Calculated properties

When Al4Au4LaSc2Y (space group C2/m) (constrained to the LaYSc2Au4Ga4 lattice) is calculated with vdW-DF2, the average DOS within approximately ±0.4 eV of the Fermi level is 0.679 states/eV per atom.

When MnNb2 (space group I4/mcm) is calculated with WC, the average DOS within approximately ±0.4 eV of the Fermi level is 1.337 states/eV per atom, the spin polarization near EF is 0.59 % and the largest atomic spin magnetic moment is 0.953 Bohr magnetons.

We ran HSEsol on FeGa2 (space group Fm-3m) (remark: not the ground state; doubtful) and found that its average DOS within approximately ±0.4 eV of the Fermi level is 0.526 states/eV per atom, its Hill shear modulus is 47.18 GPa, its VRH-averaged elastic modulus E is 127.2 GPa, its ω_max(Γ) of the simulation cell is 274.7 cm-1, its Poisson's ratio from the Hill-averaged bulk and shear moduli is 0.348 and its speed of sound (longitudinal, polycrystalline) is 5.176 km/s.

When CaGaPt2Sr (space group C2) is calculated with HISS, the average DOS within approximately ±0.4 eV of the Fermi level is 0.314 states/eV per atom and the excess enthalpy over a mechanical mixture of Immm Ca2Pt2Ga and Immm Sr2Pt2Ga is 6.612 meV per atom.

When CuZn (Pm-3m) is measured, the shear modulus is 36.9 GPa (298 K, Hill average of single-crystal elastic constants, ultrasonic), the C11 is 129.1 GPa (experiment), the C12 is 110 GPa (B2, single crystal, 298 K) and the C44 is 82.2 GPa (beta-brass, single crystal, 298 K, ultrasonic pulsing). When CuZn (bcc) is measured, the Young's modulus is 98.067 GPa (polycrystal). When β-brass (CuZn) (space group Pm-3m) is calculated with GGA-PBEsol, the average DOS within approximately ±0.4 eV of the Fermi level is 0.245 states/eV per atom, the Hill shear modulus is 38.27 GPa, the VRH-averaged elastic modulus E is 105.3 GPa, the elastic stiffness coefficient c11 is 148.7 GPa, the elastic stiffness coefficient c12 is 136.7 GPa and the elastic stiffness coefficient c44 is 100.6 GPa.

When PbSn2Ta9 (space group C2/m) (under biaxial strain of -1.2% in the (100) plane) is calculated with vdW-DF-cx, the average DOS within approximately ±0.4 eV of the Fermi level is 0.701 states/eV per atom.

We ran HISS on Ag2In (space group C2/c) and found that its average DOS within approximately ±0.4 eV of the Fermi level is 0.241 states/eV per atom.

We ran HISS+SOC on La5Rh2ScZn4 (space group I4mm) and found that its average DOS within approximately ±0.4 eV of the Fermi level is 0.646 states/eV per atom.

When AuPbSb (space group F-43m) is calculated with WC (remark: doubtful), the average DOS within approximately ±0.4 eV of the Fermi level is 0.336 states/eV per atom.

We ran LDA on La2SbSe (space group C2/m) and found that its average DOS within approximately ±0.4 eV of the Fermi level is 0.495 states/eV per atom.

We ran r2SCAN+SOC on HfTaPdSb3 (space group I212121) and found that its average DOS within approximately ±0.4 eV of the Fermi level is 0.528 states/eV per atom.

As measured, Fe3Pt (Pm-3m) has an ordered moment of 2.7 μB (Cu3Au type, for Fe, 4.2 K, atomically ordered). When L12-ordered Fe3Pt is calculated with vdW-DF-cx, the average DOS within approximately ±0.4 eV of the Fermi level is 1.137 states/eV per atom, the spin polarization near EF is -52.33 % and the largest atomic spin magnetic moment is 2.703 Bohr magnetons.

When N2SiTi3 (space group P6_3/mmc) is calculated with r²SCAN, the average DOS within approximately ±0.4 eV of the Fermi level is 0.378 states/eV per atom.

We ran rev-vdW-DF2 on Mo2ReS5Te (space group Cm) and found that its average DOS within approximately ±0.4 eV of the Fermi level is 0.489 states/eV per atom.

When Al3As4Ga (space group P2/m) is calculated with LDA, the average DOS within approximately ±0.4 eV of the Fermi level is 0.322 states/eV per atom.

We ran LDA on V (space group Pm-3n) and found that its average DOS within approximately ±0.4 eV of the Fermi level is 1.458 states/eV per atom.